At the HSE06 hybrid DFT level, a sheet of GeSb2S4 (remark: doubtful) shows an electron affinity χ of 4.79 eV. According to r2SCAN+rVV10, NbWSSe3 (Pmm2) has an average DOS within approximately ±0.4 eV of the Fermi level of 0.385 states/eV per atom. At the PET-MAD-S 1.6 (machine-learned potential) level, YNbN2Se (No. 187) shows a single-crystal elastic constant C44 of 51.71 GPa and a highest Γ-point phonon frequency of the simulation cell of 806.7 cm^-1. At the r2SCAN+D3(BJ) level, a sheet of ZnIn2S4 (two layers, turned 180°, S over a deeper S) shows a calculated bandgap of 0.00 eV. At the AM05 level, Li2F (No. 164) shows a V/N of 12.3 Å^3/atom. At the r2SCAN meta-GGA level, In2GaAlSb2As2 (P-4m2) (4 + 4 superlattice) shows an E_f of -0.31 eV atom⁻¹. According to RPBE, Cs2Sn2IBrCl4 (P4/mmm) (1 + 1 superlattice) has an orientationally averaged effective hole mass (harmonic average) of 0.086 mₑ. According to DFT-LDA, a sheet of VS2 (two layers, turned 180°, S over a hollow) has a net magnetization of 0.00 μB per atom. At the DFT (PBE) level, HfTiZr2N4 (Cm) (1 + 1 superlattice) shows an E_f of -1.68 eV atom⁻¹. According to rev-vdW-DF2, a sheet of LuTlPI has a calculated direct gap Eg,dir of 2.725 eV. At the PET-OMat-S (machine-learned potential) level, NbCr2RuN2 (No. 99) shows an E_f of -0.20 eV atom⁻¹. According to vdW-DF-cx, Mg3Sb2P4 (P-43m) has an average DOS within approximately ±0.4 eV of the Fermi level of 0.249 states/eV per atom. At the DFT-LDA level, a sheet of NiBr2 (two layers, turned 180°, Br over a deeper Br) shows a largest on-site spin moment of 1.338 μB. At the PET-OMat-S (machine-learned potential) level, HfZrNb2N4 (No. 26) (2 + 2 superlattice) shows a Voigt–Reuss–Hill shear modulus of 145.5 GPa, a VRH-averaged elastic modulus E of 372.0 GPa, a Poisson's ratio (Voigt–Reuss–Hill average) of 0.278, a vL (polycrystal) of 7.118 km/s, a polycrystalline transverse sound velocity of 3.945 km/s and a θD from elastic constants of 582.1 K. At the DFT (PBE) level, Ag2InSn (No. 10) (1 + 1 superlattice) (remark: doubtful: it includes the strain energy of another functional's geometry) shows an E_f of 0.07 eV atom⁻¹. According to HSE06 hybrid DFT, Hg4Se2TeS (No. 156) (1 + 1 superlattice) has a calculated bandgap of 0.00 eV. At the DFT (PBE) level, Zn3Cd3S2Se2Te2 (Pc) (2 + 2 superlattice) shows a density of 5.152 g/cm3, an average nearest-neighbor distance of 2.496 angstrom, a unit cell dimension a of 5.993 angstrom, a lattice parameter b of 8.544 angstrom, a lattice parameter c of 14.06 angstrom and a conventional unit cell angle β of 115.2 degrees. According to DFT (PBEsol), h-ScN has an E_f of -1.94 eV atom⁻¹. As measured, ScN (Fm-3m) has a formation enthalpy of -1.63 eV/atom (298 K). According to HSE06 hybrid DFT, a sheet of InSe (two layers, turned 180°, Se over Se) has an E_vac − E_VBM of 6.23 eV. At the r2SCAN meta-GGA level, MnPtPdNi (No. 47) shows an average DOS within approximately ±0.4 eV of the Fermi level of 0.651 states/eV per atom, a spin polarization around the Fermi energy of -22.25 % and a largest on-site spin moment of 3.907 μB. According to PBE+D3(BJ), a sheet of BiSbSe3 (two layers, parallel, Se over a deeper Se) (remark: doubtful) has an E_vac − E_VBM of 5.33 eV. At the HSE06 hybrid DFT level, a sheet of WSe2 (two layers, parallel, Se over W) (remark: doubtful: the step to a band edge, which was taken from another method's bands, may not hold here) shows a calculated direct gap Eg,dir of 2.171 eV. According to HSEsol, a sheet of SnSSe has a calculated bandgap of 1.60 eV. At the r2SCAN meta-GGA level, MnFeC2O6 (No. 155) (2 + 2 superlattice) (remark: not the ground state) shows a largest on-site spin moment of 4.571 μB. At the DFT (PBE) level, bcc Fe (Im-3m) shows a net magnetization of 2.17 μB per atom. As measured, it has a saturation moment per atom of 2.22 μB (magnetization). According to r2SCAN meta-GGA, YRhAs (I41md) has a density of 7.424 g/cm3, an average nearest-neighbor distance of 2.624 angstrom, a unit cell dimension a of 3.974 angstrom, a lattice parameter c of 15.11 angstrom and a mean bond length at the Y site for 12-fold coordination of 3.122 angstrom. According to PBE+D3(BJ), a sheet of ScSbSe2Te (two layers, turned 180°, Te over Se) (remark: doubtful) has an E_vac − E_VBM of 3.92 eV. According to DFT (PBEsol), Co3Pd (No. 44) has an E_f of 0.08 eV atom⁻¹. At the rev-vdW-DF2 level, SnGeSeS (Pm) (2 + 2 superlattice) shows a V/N of 24.2 Å^3/atom. At the SCAN level, TiWV2O8 (P2) (2 + 2 superlattice) (remark: doubtful: it includes the strain energy of another functional's geometry) shows an E_f of -2.75 eV atom⁻¹. At the PET-OMat-S (machine-learned potential) level, GaSb shows a B0 of 46 GPa. In experiments on it, the bulk modulus is 57 GPa (zincblende). According to PET-OMat-S (machine-learned potential), Pd has a V/N of 15.3 Å^3/atom. When Pd (Fm-3m) is measured, the volume is 14.71 Å³/atom (diffraction).